Simulation summary

| Compound | Space group | System | Theory | Calculated smallest direct gap [eV] | experimental value |
|---|---|---|---|---|---|
| chalcopyrite AgInSe2 | I-42d | - | MS2 | 0.243 | band gap = 1.23 eV (approximate value) |
| SnGeO$_{4}$ | I4$_{1}$md | (110) facet, 7.0 Å film | HSE | 3.193 | - |
| BiYO$_{3}$ | P3m1 | (11$\bar{2}$0) facet, 3.8 Å film | GGA-PBE | 3.522 | BiYO3 (defective fluorite-type cubic, Fm-3m): smallest direct gap = 3.6 eV (film, spectroscopic ellipsometry and optical transmission) |
| zinc blende ZnS | - | (110) facet, 3.8 Å film | GLLB-SC | 4.991 | bulk ZnS (sphalerite, F-43m): band gap = 3.6 eV (at Γ) |